DFT results

HSE06 hybrid DFT run on cesium hydrosulfide (CsSH) (I4/m) finished: calculated smallest direct band-gap energy E_g,dir = 4.56 eV, calculated energy gap including spin-orbit interaction = 4.56 eV
HSE06 hybrid DFT run on OsPS (P2_1/c) finished: calculated smallest direct band-gap energy E_g,dir = 2.08 eV, calculated energy gap including spin-orbit interaction = 1.57 eV
HSE06 hybrid DFT run on La4Ti3O12 (lanthanum titanium oxide) (R-3) finished: calculated smallest direct band-gap energy E_g,dir = 4.58 eV, calculated energy gap including spin-orbit interaction = 4.56 eV [measured: band gap = 3.95 eV (powder, diffuse reflectance onset)]
HSE06 hybrid DFT run on SrGd2BeO5 (strontium gadolinium beryllium oxide) (Pnma) finished: calculated smallest direct band-gap energy E_g,dir = 4.75 eV
r2SCAN+U run on CsCrF4 (P-62m) finished: calculated smallest direct band-gap energy E_g,dir = 3.29 eV
HSE06 hybrid DFT run on LaSc3Te6 (lanthanum scandium telluride) (P2_1/m) finished: calculated smallest direct band-gap energy E_g,dir = 0.49 eV, calculated energy gap including spin-orbit interaction = 0.32 eV
HSE06 hybrid DFT run on AsCdSbSn (Cc) finished: calculated smallest direct band-gap energy E_g,dir = 0.18 eV, calculated energy gap including spin-orbit interaction = 0.00 eV
HSE06 hybrid DFT run on Cs2K4Zn2O5 (cesium potassium zinc oxide) (P4_2/mnm) finished: calculated smallest direct band-gap energy E_g,dir = 3.11 eV, calculated energy gap including spin-orbit interaction = 3.08 eV